Calculated properties

PBE predicts that Pr6Co16Ge6Si (Fm-3m) has a lattice constant a of 12.11 Å.
PBE gives a two-dimensional (2D) nanosheet of InSbTe$_{3}$ (biaxial in-plane strain ε = -1%) a theoretical smallest direct gap of 1.055 eV.
MACE-MPA-0 (machine-learned potential) gives silica (No. 154) (under an applied pressure of 9 GPa) a volume of 11 Å³/atom. As measured, SiO2 (P3121) at ambient pressure has a volume of 12.58 Å³/atom (diffraction).
r2SCAN gives FePtNi4 (P3m1) a density of states within about 0.2 eV of the Fermi level of 1.097 states/eV per atom, a spin polarisation near the Fermi level of -73.35 % and a largest spin moment on one atom of 2.871 μB.
r2SCAN predicts that SnIn (No. 67) has a volume of 27 Å³/atom.
PBEsol predicts that PtCuAl2 (P-3m1) has a volume of 16 Å³/atom.
LDA gives Pb$_{2}$AlPd$_{3}$I$_{2}$ (No. 44) (remark: doubtful: it includes the strain energy of another functional's geometry) a formation energy of -0.3 eV/atom.
PBE gives NbTaP$_{2}$ (No. 25) ([010] axis strained uniaxially by -0.8%) a volume of 16 Å³/atom.